Simulation summary

Compound & Space group & System & Method & Remark & Volume [Å³ per atom] & measured \\
\hline
ordered Sn0.5Ge0.5Te2 & P-42c & - & DFT-LDA & - & 32.5 & - \\
TeS2 & C2 & - & rev-vdW-DF2 & doubtful: it relaxed to a cell whose proportions differ from the given one's by over 8% & 25.5 & - \\
Cs2KInBr4 & P2/m & - & DFT (PBEsol) & - & 40.2 & - \\
RbFeS2 & C2/c & - & DFT (r2SCAN) & - & 27.1 & - \\
Cd2SnGeP4 & I-4 & - & DFT-LDA & - & 22.9 & - \\
MgAg2Cu & I4/mmm & +1.2% isotropic strain within the (110) plane & DFT (PBEsol) & - & 15.8 & - \\
CsK3H4S4 & R3m & - & DFT (r2SCAN) & - & 25.6 & - \\
Ca5Cd & P4/mmm & - & PET-OMat-S (machine-learned potential) & - & 37.7 & - \\
ilmenite-type LiNbO3 & R-3 & - & optB88-vdW & - & 11.3 & volume 11.26 Å³/atom (diffraction) \\
Au2Al & Cmmm & - & hybrid DFT (HSE06) & - & 16.6 & - \\
Ba2PdCu & R3m & - & MACE-MPA-0 (machine-learned potential) & - & 38.8 & - \\
ordered Ge0.125Si0.875 & Cm & -1.6% isotropic strain within the (001) plane & hybrid DFT (HSE06) & - & 20.0 & - \\
Mn2GeS4 & I-42m & - & DFT (PBEsol) & - & 20.6 & Mn2GeS4 (Pnma): volume 20.55 Å³/atom (diffraction) \\
NbWSi & Pnma & - & r2SCAN+SOC & - & 15.5 & - \\
Cs2CaClI3 & Immm & - & DFT (PBEsol) & - & 44.4 & - \\
Ta2Nb4C3 & P-3m1 & - & DFT-LDA & - & 13.4 & - \\
MgGaBi & F-43m & - & HSEsol & - & 26.1 & - \\
Ta2W2Ti & C2/m & - & hybrid DFT (HSE06) & - & 16.8 & - \\
PtAl4 & I4/mmm & - & DFT-LDA & - & 15.1 & - \\
η-AuSn4 & Ccce & uniaxial [001] strain of +0.8% & DFT (r2SCAN) & - & 25.6 & unstrained AuSn4 (Aea2): volume 24.84 Å³/atom (diffraction) \\
NbWIr6 & P-6m2 & - & hybrid DFT (HSE06) & - & 14.4 & - \\
PbSiGe6 & I-4 & - & GFN1-xTB (tight binding) & - & 25.7 & - \\
Lu4SnN2S & P-6m2 & - & vdW-DF2 & - & 19.1 & - \\
C5P4 & R3c & - & PET-OMAD-S+D3(BJ) (machine-learned potential) & - & 17.4 & - \\
Rb2KTeH & P4/mmm & uniaxial [100] strain of +3% & DFT (PBEsol) & - & 33.3 & - \\
ZrSi2Ge & I4/mmm & - & r2SCAN+rVV10 & - & 16.5 & - \\
Sc2HfTe4 & Cmmm & - & rev-vdW-DF2 & - & 27.8 & - \\
K & Im-3m & +2% biaxial strain in the (001) plane & DFT (r2SCAN) & - & 77.4 & unstrained K (Im-3m): volume 72.23 Å³/atom (78 K, diffraction) \\
Li2InAlSeS3 & P1 & -1.6% biaxial strain in the (001) plane & DFT (r2SCAN) & - & 21.8 & - \\
CdIn3Ga8 & P-4m2 & - & DFT (r2SCAN) & - & 20.8 & - \\
TaSiP & P4/nmm & - & HSE03 & - & 15.0 & - \\
ZnAl2SeTe3 & P1 & - & PET-MAD-S 1.6+D3(BJ) (machine-learned potential) & - & 28.6 & - \\